Crystal, Symmetry, Case, Method, Remark, Result, measured
Ta₂SrBaO₆, P4/mmm, strained +2.4% in shear between [001] and [110], MACE-MPA-0 (machine-learned potential), -, E(ε) − E(0) 1.276 meV/atom; shear stress σs 1.241 GPa, -
IrNiSi2, Pmc21, -, hybrid DFT (HSE06), -, calculated E_gap 0.00 eV, -
CuPdMnGe₂, I-4m2, -, LAK, -, net magnetic moment μ 0.76 Bohr magnetons per atom, -
Li₂NaS₉, Imm2, -, DFT (r2SCAN), -, lowest optical-branch frequency at the BZ center (negative for an imaginary mode) 58.69 cm⁻¹, -
W2IrRh, I4/mmm, -, HSE12s, -, density of states within about 0.2 eV of the Fermi energy 0.342 states/eV per atom; mean Fermi speed 9.080 10⁵ m/s, -
SnSr₆S₈, Fm-3m, at the lattice parameters of Ca₆SnS₈, RS-DDH, -, calculated minimum direct energy gap 2.450 eV, -
Ga2AlNAs2, Cm, -, PET-OMat-S (machine-learned potential), -, bulk elastic modulus 81 GPa, -
MgSm2Y, P4mm, -, hybrid DFT (HSE06), -, lowest optical-branch frequency at the BZ center (negative for an imaginary mode) 51.54 cm⁻¹, -
calcite-type CdCO₃, -, at 6 GPa, M08-HX, -, calculated minimum direct energy gap 9.077 eV, -
L10 FePt, P4/mmm, +1% uniaxial strain along [100], DFT (PBEsol), -, net magnetic moment μ 1.61 Bohr magnetons per atom, unstrained FePt (P4/mmm): net moment = 1.7 μB/atom
In₄NP₂As, Pm, -, DFT (r2SCAN), -, average distance from In to the nearest atom 2.302 Å, -
ordered In₀.₈Ga₀.₂P, Imm2, -, PET-OMAD-S+D3(BJ) (machine-learned potential), -, formation energy from the elements -0.19 eV atom⁻¹, -
ordered In₀.₆₂₅Al₀.₃₇₅Sb, R3m, -, DFT (r2SCAN), -, volume 33.0 Å^3/atom, -
MgHgSn2As4, I-4, -, DFT (r2SCAN), doubtful: the gap is so narrow that the bands may be crossed or inverted, calculated E_gap 0.13 eV, -
SnPt₃Sr₂, R-3m, -, WC, -, density of states within about 0.2 eV of the Fermi energy 0.489 states/eV per atom, -
Ti₂PtS₃Se₃, P3m1, at the lattice parameters of PtZr₂S₃Se₃, SCAN+rVV10, -, calculated E_gap 0.27 eV, -